NiFe2Hf3 (P4/mmm, no. 123), neutral point defect V_Ni, 24-atom host supercell by r2SCAN-L → density of states within about 0.4 eV of the Fermi level 0.704 states/eV per atom
Sb3Te2Se2 (C2/m), (001) surface, 14.3 Å film by optB88-vdW (remark: doubtful) → work function 4.18 eV
Zn2Mg9Sr3 (Immm, no. 71), neutral point defect Mg_Zn, supercell size: 42 atoms, reference: pure elements by r2SCAN → formation energy 0.28 eV
Pd2B (Pnnm), (001) surface, 7.8 Å film by BEEF-vdW → work function 5.19 eV
tetragonal NbYO4 (I4_1/a, no. 88) by HSE06 → computed band gap 5.45 eV [experiment: NbYO4 (C2/c): band gap = 4.4 eV (transmittance)]
GaCuZrGe (P4/nmm, no. 129) by r2SCAN+SOC → density of states within about 0.4 eV of the Fermi level 0.463 states/eV per atom
FePt4Pd, (101) film, about 11 Å thick, with Co for the outermost Pt by HSE12s → work function 4.10 eV
ilmenite-type MgGeO3(10-11), 4.1 Å thick film by r2SCAN → electron affinity 2.09 eV
WCr, (001) film, about 12 Å thick by LDA → work function 4.57 eV
Al5Mo (R-3c, no. 167) by HISS → density of states within about 0.4 eV of the Fermi level 0.198 states/eV per atom
In7N2PAs4 (Imm2, no. 44), point defect Sn_In (site 1 of 7), dopant: Sn, 7.14% by r2SCAN (remark: doubtful) → net spin moment of the cell 0.467 μB, largest spin moment on one atom 0.037 μB
ZnSc3Mg (Cmcm, no. 63) by PBEsol → elastic Debye temperature 385.2 K